When MoO₃-II is calculated with rVV10, the unit-cell parameter a is 3.944 Å, the cell length b is 3.715 Å and the c lattice constant is 7.243 Å. Experiment gives it a = 3.954, b = 3.687, c = 7.095 Å (on the paper's own axes). When AgInSeTe in Pc, no. 7 is calculated with CAM-B3LYP, the calculated E_gap is 3.45 eV. When the (100) surface of KAg2PSe4 in I-42m (3.4 Å film) is calculated with r2SCAN, the electron affinity χ is 3.26 eV. When the (001) surface plane of CoCr₂Se₄ in C2/m, no. 12 (thickness t = 10.9 Å) is calculated with PBEsol+DMFT (remark: doubtful: the cells may differ in a second way, such as a distortion that only some of them made, so their differences needn't come from the stated change), the largest paramagnetic-state d-shell local moment at long times is 2.678 Bohr magnetons and the largest instantaneous d-shell magnetic moment is 3.073 Bohr magnetons. When Sb substituting for Te (SbTe) (site 2 of 7) in ordered WS₀.₂₅Te₁.₇₅ in Cm, no. 8 (site fraction 1/14) is calculated with rVV10, the substitution energy E_sub is 1.02 eV. We ran HSE06 on ordered InGa₀.₅Al₀.₅S₃ in C2/c, no. 15 and found that its calculated minimum direct band gap is 2.313 eV. We ran PBEsol on neutral antisite Ga on the As sublattice (GaAs) (site 1 of 3) in ordered Ga₀.₆₂₅Al₀.₃₇₅P₀.₆₂₅As₀.₃₇₅ in Pm, no. 6 (periodic cell with 32 atoms) (remark: doubtful) and found that its net magnetic moment of the simulation cell (spin only) is 0.239 Bohr magnetons and its largest local magnetic moment (spin contribution) is 0.029 Bohr magnetons. When the (110) surface plane of AsFrK₂ in Fm3̄m, no. 225 (thickness t = 5.9 Å) is calculated with PET-MAD-S 1.6 (machine-learned potential), the surface energy σ is 0.09 J/m2.